Calculated properties

Formula & Symmetry & System & Functional & Remark & Result & lab value \\
\hline
Ga$_2$AlS$_4$ & R$\bar{3}$m & - & r2SCAN+rVV10 & - & G-modulus 23 GPa; Young's modulus E 59 GPa & - \\
monoclinic LaTaO$_4$ & - & - & r2SCAN & - & incompressibility 140 GPa & - \\
Sr$_3$Y$_8$BeF$_{32}$ & Pm & - & a learned potential, on a structure that the potential relaxed and DFT didn't & - & MLIP-relaxed volume (no DFT relaxation) 13.28 Å^3/atom; energy of formation ΔE$_f$ from a machine-learned interatomic potential at the geometry optimized with that potential rather than DFT -4.332 eV per atom; MLIP energy above competing phases (MLIP-relaxed structure, no DFT relaxation) 64 meV/atom & - \\
Ru$_5$ZnAl$_7$ & Cmmm & - & r2SCAN & - & spin polarization of the current (negative for minority spin) 0.00 %; lowest intraband plasma frequency over all polarization directions 2.18 eV; maximum plasma frequency over all directions 4.37 eV; product of bulk resistivity and electron mean free path 18.1 10⁻¹⁶ Ω m²; resistivity × electron MFP, best axis 13.7 10⁻¹⁶ Ω m²; resistivity times electron mean free path along the axis where the product is largest 48.5 10⁻¹⁶ Ω m² & - \\
LaCo2Ge2 & I4/mmm & - & PBEsol & - & ρ$_{calc}$ 8.07 g/cm3; formation energy ΔE$_{cp}$ relative to the most competing phases -43 meV/atom; electronic DOS g(E$_F$) 0.75 per eV per atom & - \\
IrPt$_3$Si$_2$ & P$\bar{4}$m2 & - & r2SCAN & - & ρ$_{calc}$ 15.24 g/cm3; formation energy ΔE$_{cp}$ relative to the most competing phases -35 meV/atom; cohesive energy per atom 6.37 eV per atom; electronic DOS g(E$_F$) 0.14 per eV per atom & - \\
Cu$_4$Pd$_{12}$S$_7$ & I$\bar{4}$3m & - & r2SCAN & - & net magnetization 0.00 μB per atom & - \\
AgCu$_4$O$_5$ & I4/m & - & r2SCAN+rVV10 & - & ρ$_{calc}$ 6.95 g/cm3; formation energy ΔE$_{cp}$ relative to the most competing phases 168 meV/atom; cohesive energy per atom 3.93 eV per atom & - \\
ordered In$_{0.25}$Ga$_{0.25}$Al$_{0.5}$P & Pmn2$_1$ & start: r²SCAN & G0W0@r2SCAN & - & smallest direct quasiparticle gap from G0W0 on top of r2SCAN 2.69 eV; smallest vertical gap minus band gap by single-shot GW on r2SCAN orbitals 0.25 eV & - \\
Sc$_2$Pt$_2$SnTe & P$\bar{4}$m2 & (201) facet & r2SCAN+rVV10 & may be polar & surface formation energy 1.53 J m⁻² & - \\
Zr$_4$Hg$_2$C$_3$ & P$\bar{3}$m1 & - & r2SCAN & - & formation energy per atom -0.80 eV per atom & - \\
MgBi$_2$ & C2/m & - & r2SCAN+rVV10 & - & net magnetization 0.00 μB per atom & - \\
Lu$_{17}$Al$_{15}$O$_{48}$ & P$\bar{1}$ & - & r2SCAN & - & net magnetization 0.00 μB per atom & - \\
TaNbSnC & P6$_3$/mmc & - & r2SCAN & - & average volume per atom 16.3 Å^3/atom & - \\
SrLa$_8$Zr$_7$N$_{16}$ & P$\bar{1}$ & (03$\bar{1}$) facet & r2SCAN & - & surface formation energy 0.86 J m⁻² & - \\
Sr$_5$Zr$_3$F$_{22}$ & P2$_1$2$_1$2 & - & r2SCAN & - & average volume per atom 13.5 Å^3/atom & volume 13.49 Å³/atom (diffraction) \\